cubic Fe₃AlH (space group Pm3̄m) / PET-OMat-S (machine-learned potential) / volume per atom 10.0 Å3/atom
rhombohedral barium metatitanate (space group R3m), +1% [0001] uniaxial strain / rigid-ion Morse (force field) (remark: doubtful) / volume per atom 12.9 Å3/atom; vs experimental value: unstrained BaTiO3 (R3m): volume = 12.84 Å³/atom (diffraction)
trigonal CaMg₂Sb₂ (space group P3̄m1), ε_biax = +1.5% in the (0001) plane / WC / volume per atom 28.3 Å3/atom; vs experimental value: unstrained CaMg2Sb2 (P-3m1): volume = 28.51 Å³/atom (diffraction)
hexagonal TaW₂N₃ (space group P6̄m2), ε_biax = -1% in the (0001) plane / DFT (LDA) / volume per atom 10.0 Å3/atom
cubic zirconium disulphide (space group Fm3̄m) / SevenNet-l3i5 (machine-learned potential) / volume per atom 20.9 Å3/atom
AgLi3H8N4 (space group I-4) / PET-MAD-S 1.6 (machine-learned potential) / volume per atom 8.7 Å3/atom
tetragonal CdPbO₂ (space group P4mm) / vdW-DF-C09 / volume per atom 16.7 Å3/atom
orthorhombic Sn₅GePb₄ (space group Imm2) / PET-MAD-S 1.6 (machine-learned potential) / volume per atom 36.6 Å3/atom
orthorhombic CuAsF₄ (space group Cmmm), at a pressure of 9 GPa / CHGNet 0.3.0 (machine-learned potential) (remark: doubtful: it relaxed to a cell whose proportions differ from the given one's by over 8%) / volume per atom 12.4 Å3/atom
tetragonal Pb₄SnSe₅ (space group I4/mmm), ε_biax = +1.2% in the (001) plane / SevenNet-l3i5 (machine-learned potential) / volume per atom 30.3 Å3/atom
tetragonal CSi₃ (space group P4̄m2) / DFT-PBE / volume per atom 14.9 Å3/atom
tetragonal KLaSn₂O₆ (space group P4/mmm), ε_biax = +1.6% in the (100) plane / MACE-MPA-0 (machine-learned potential) / volume per atom 14.1 Å3/atom